- HfZrSe2Te2 [P3m1]: PBE+D3(BJ) unit-cell edge length a 3.802 Å, cell parameter along the c axis 12.71 Å
- triclinic O14P4TiV [P1]: HSE03 maximum local spin moment 0.814 μ_B
- hexagonal BGaSbTi6 [P-6], H(i) (q = 0) center, 27-site supercell: GGA-PBE displacement d_max of the most displaced host atom 0.094 Å
- gallium oxide (Ga2O3), film with its surfaces parallel to the (100) planes, thickness ≈ 12 Å, In substituted for the outermost Ga: PBEsol+D3(BJ) calculated bandgap 2.13 eV
- wurtzite zinc telluride: SevenNet-0 (machine-learned potential) E_f -0.49 eV per atom [measured: ZnTe (F-43m): formation enthalpy = -119.2 kJ/mol (experimental value from handbooks)]
- trigonal lanthanum yttrium oxide (LaYO3) [P3m1], Zr(Y) center, x_Zr = 25%: GGA-PBE cell spin magnetic moment 1 μ_B, maximum local spin moment 0.380 μ_B
- SnSSe [P3m1], sheet, 3 layers: HSE03 calculated bandgap 1.31 eV [measured: SnSSe (alloy, P-3m1): band gap = 1.59 eV (nanostructure, diffuse reflectance)]
- M'-yttrium tantalate(010) surface, 10.8-Å-thick slab: GGA-PBEsol electron affinity (EA) 3.54 eV
- B20 osmium monosilicide(001) surface, 7.1-Å-thick slab: GGA-PBEsol mean distance to the closest neighbouring atom 2.385 Å, vertical distance between the film's topmost and bottommost nuclei 5.508 Å, minimum distance between any two atoms 2.334 Å
- cubic ordered KTa0.5Nb0.5O3 [Fm-3m], Mo(Ta) center, 1 of 4 replaced: PBE+U (remark: doubtful) cell spin magnetic moment 0.297 μ_B, maximum local spin moment 0.144 μ_B
- monoclinic Ge2NiPt(010) surface [P2_1/m], 7.2-Å-thick slab: GGA-PBEsol γ_surf 1.56 J m-2
- Cs5Sr2BiSb2 [I4mm], (100) surface, 9.0 Å film: GGA-PBE (remark: doubtful: the cell's symmetry or starting geometry may have kept it from a lower structure) WF 2.07 eV